Q: What does PBEsol give for Mg2Zn3Te5 (space group I-4m2) (remark: without LO-TO splitting)?
A: The highest phonon wavenumber at q = 0 (without LO–TO splitting) is 300 cm^-1.

Task: estimate the PBEsol result for Zn3PdRh2 (space group P4/mmm, tetragonal).
Answer: heat of formation -0.46 eV/atom

Task: estimate the r²SCAN result for Ga2MgSeS2Te (space group P1, triclinic).
Answer: avg. distance from S to its 3 NNs 2.363 Å

Q: What does PBEsol give for AlB3N4 (space group P-43m, cubic) (remark: without LO-TO splitting)?
A: The highest phonon wavenumber at q = 0 (without LO–TO splitting) is 1019 cm^-1.

Task: estimate the r²SCAN result for V6CuPd (space group Pm-3) (remark: doubtful).
Answer: ρ(300 K) 169.8 μΩ·cm

Task: estimate the r²SCAN result for Li2CdSnBr6 (space group R3).
Answer: atomic volume 27.7 Å³/atom

Task: estimate the OFR2 result for Hf2TiN (space group Cmmm).
Answer: calculated band gap 0.00 eV

Q: What does PBEsol give for Ag4CuRh (space group Pmmm, orthorhombic) (remark: without LO-TO splitting)?
A: The highest phonon wavenumber at q = 0 (without LO–TO splitting) is 206 cm^-1.

Q: What does SCAN+rVV10 give for D022 niobium trialuminide (-2.4% biaxial (110) strain at constant perpendicular cell length)?
A: The N(E) within ~0.2 eV of E_F is 0.136 states/eV per atom, the energy difference ΔE with respect to the unstrained lattice is 21.69 meV/atom and the mean in-plane stress (negative in compression) is -9.666 GPa.

Q: What does r²SCAN give for CuCaSi2 (space group P6_3/mmc, hexagonal)?
A: The ρ(300 K) is 21.9 μΩ·cm.

Task: estimate the AM05 result for magnesium metagermanate ilmenite (ε = -3% along [0001], all other strain components zero).
Answer: calculated band gap 4.16 eV
Experiment gives unstrained MgGeO3 (Pbca) an optical gap of 5.68 eV (polycrystal, 295 K, diffuse reflectance).

Q: What does PBEsol give for Ga2CuLiSe4 (space group I-42m, tetragonal)?
A: The calculated band gap is 0.51 eV.

Task: estimate the EV93 result for RbLaSSe (space group R3m).
Answer: CBM effective mass 0.89 m_0

Task: estimate the HSE06 result for SnBa4SiS8 (space group Pm, monoclinic).
Answer: calculated minimum direct band gap 3.526 eV

Q: What does HSE06 give for Ag2ZnGa2 (space group P-3m1)?
A: The N(E) within ~0.2 eV of E_F is 0.191 states/eV per atom.

Q: What does PBEsol give for niobium phosphide (space group Pnma, orthorhombic)?
A: The N(E) within ~0.2 eV of E_F is 0.384 states/eV per atom.

Task: estimate the PBEsol result for Be2LiKP2 (space group P-3m1, trigonal).
Answer: lowest optical-branch frequency at the BZ center (negative for an imaginary mode) 111.9 cm^-1, average high-frequency dielectric constant 7.879 and directionally averaged long-wavelength refractive index 2.807

Q: What does r2SCAN+D4+SOC give for AlZn4 (space group Cmmm, orthorhombic)?
A: The N(E) within ~0.2 eV of E_F is 0.244 states/eV per atom.

Q: What does HSE06 give for Ca2PdAuP2 (space group Amm2)?
A: The atomic volume is 20.5 Å³/atom.

Task: estimate the PBEsol result for ScNbAl4 (space group F-43m).
Answer: heat of formation -0.41 eV/atom

Task: estimate the MACE-MPA-0 (machine-learned potential) result for Sc3ZnAl2 (space group P4/mmm) (remark: without LO-TO splitting).
Answer: highest phonon wavenumber at q = 0 (without LO–TO splitting) 278 cm^-1

Q: What does PBEsol give for Rh3TiHf2 (space group P4/mmm, tetragonal) (remark: doubtful: two programs disagree under PBEsol)?
A: The ħω_p (directional average) is 4.716 eV, the intraband plasma energy for polarisation parallel to the c axis is 3.256 eV, the direction-averaged ρλ is 9.320 10⁻¹⁶ Ω m² and the (ρλ)_c is 17.71 10⁻¹⁶ Ω m².

Task: estimate the MS0 result for CsFr2I3Cl6 (space group C2/m, monoclinic).
Answer: CBM effective mass 1.01 m_0

Q: What does SG4 give for Hg5MgSe4Te2 (space group P3m1, trigonal) (under biaxial strain of +2% in the (0001) plane)?
A: The energy difference ΔE with respect to the unstrained lattice is 5.624 meV/atom and the mean in-plane stress (negative in compression) is 1.476 GPa.

Task: estimate the SCAN result for Au2ScCdSi2 (space group P-6m2, hexagonal).
Answer: calculated band gap 0.00 eV

Q: What does LDA (VWN) give for Al2CuAgO4 (space group P-6m2, hexagonal) (under biaxial strain of -3.6% in the (0001) plane)?
A: The calculated minimum direct band gap is 1.857 eV.

Task: estimate the r²SCAN result for NiRhAl2 (space group R3m).
Answer: N(E) within ~0.2 eV of E_F 0.568 states/eV per atom and avg. Fermi velocity v_F 4.169 10⁵ m/s

Task: estimate the r2SCAN+SOC result for hafnium indium carbide (space group R3m, rhombohedral).
Answer: N(E) within ~0.2 eV of E_F 0.230 states/eV per atom, avg. Fermi velocity v_F 6.581 10⁵ m/s and relative total energy (P63/mmc phase taken as zero) 28.84 meV/atom

Q: What does PET-OMAD-S (machine-learned potential) give for Pb3MgS2Se2 (space group R-3m, rhombohedral)?
A: The lowest optical-branch frequency at the BZ center (negative for an imaginary mode) is 46.32 cm^-1.

Q: What does PBEsol give for ZrRuFeSn (space group F-43m)?
A: The heat of formation is -0.43 eV/atom.

Q: What does rVV10 give for Ge2As2Te5 (space group P-3m1, trigonal) (under uniaxial strain of -2.25% in the [11-20] direction)?
A: The energy difference ΔE with respect to the unstrained lattice is 3.135 meV/atom and the applied uniaxial stress (σ > 0 for tension) is -1.561 GPa.

Task: estimate the r2SCAN+D3(BJ) result for GaAl4InN6 (space group Cm, monoclinic).
Answer: direction-averaged hole mass m_h (harmonic mean) 0.693 m_0, highest Γ-point phonon frequency of the simulation cell 776.8 cm^-1 and enthalpy of mixing ΔH_mix from the P31m end members InGa5N6 and InAl5N6 -4.761 meV/atom